DFT results

rhombohedral lanthanum aluminate (R-3, No. 148) by DFT-PBEsol => lowest optical-branch frequency at the BZ center (negative for an imaginary mode) 132.1 cm^-1, mean clamped-ion dielectric constant 4.464, polarization-averaged long-wavelength refractive index 2.113, refractive index difference ne − no -0.041 [measured: LaAlO3 (R-3c): refractive index 2 (at 1240 nm, spectroscopic ellipsometry); LaAlO3 (phase not stated): electronic permittivity 4]
rhombohedral CGaTa2 (R-3m, No. 166) by DFT-PBEsol => lowest optical-branch frequency at the BZ center (negative for an imaginary mode) 111.2 cm^-1, ab-plane electron-phonon resistivity at room temperature 23.26 μΩ cm, ρph(300 K) along c 26.65 μΩ cm, λep 0.599, 300 K electron mean free path 5.150 nm
hcp Cd (P63/mmc), at 6 GPa by DFT-HSE06 (remark: doubtful: the k-mesh, or the interpolation on it, may be too coarse) => lowest optical-branch frequency at the BZ center (negative for an imaginary mode) 63.72 cm^-1
trigonal CsF6PtRb (P312, No. 149) by SevenNet-0 (machine-learned potential) => lowest optical-branch frequency at the BZ center (negative for an imaginary mode) -32.10 cm^-1